First-principles data

According to DFT-r2SCAN, YPdGa [Pnma] has a volume of 19.6 Å³ per atom.
At the DFT-r2SCAN level, Mo5Re3 [P42/nnm] shows a volume of 15.4 Å³ per atom.
At the DFT-r2SCAN level, K₃Si₃B₂O₁₀Cl [I-4, tetragonal] shows a volume of 13.7 Å³ per atom.
According to DFT-r2SCAN, MgTa₂O₃N₂ [C2/m, monoclinic] has a volume of 11.9 Å³ per atom.
At the DFT-r2SCAN level, CaPt2 [P63/mmc] shows a volume of 18.7 Å³ per atom.
At the r2SCAN+rVV10 level, Ba₃SnN [Pnma, orthorhombic] shows a volume of 33.4 Å³ per atom.
At the DFT-r2SCAN level, RaAcAu₃Pb [P3m1, trigonal] shows a volume of 30.3 Å³ per atom.
According to DFT-r2SCAN, β-SnF₂ [P2₁2₁2₁, orthorhombic] has a volume of 18.3 Å³ per atom. As measured, it has a volume of 18.11 Å³/atom (diffraction).
At the r2SCAN+rVV10 level, LiIn₂PS₂ [I-4m2, tetragonal] shows a volume of 23.4 Å³ per atom.
At the DFT-r2SCAN level, TlBiO₂ [C2/c, monoclinic] shows a volume of 21.9 Å³ per atom.
At the DFT-PBEsol level, TiRuRhIn [F-43m, cubic] shows a volume of 15.1 Å³ per atom.
According to DFT-r2SCAN, NaHg2O2I [P6222] has a volume of 21.8 Å³ per atom. As measured, NaHg2O2I (P6222) has a volume of 21.50 Å³/atom (diffraction).
According to r2SCAN+rVV10, Li₂MoO₃(TeO₃) [P-3, trigonal] has a volume of 12.1 Å³ per atom. Experiment gives Li2MoO3(TeO3) (P21/c) a volume of 12.17 Å³/atom (293 K, diffraction).
At the DFT-PBEsol level, Ta2O5 [I-4] shows a volume of 13.7 Å³ per atom. As measured, Ta2O5 (Pmmm) has a volume of 12.73 Å³/atom (diffraction).
According to r2SCAN+rVV10, RbNaO [P4/nmm, tetragonal] has a volume of 17.4 Å³ per atom.
According to r2SCAN+rVV10, Cd(OH)Cl [P6₃mc, hexagonal] has a volume of 14.7 Å³ per atom. In experiments on Cd(OH)Cl (P63mc), the volume is 14.87 Å³/atom (diffraction).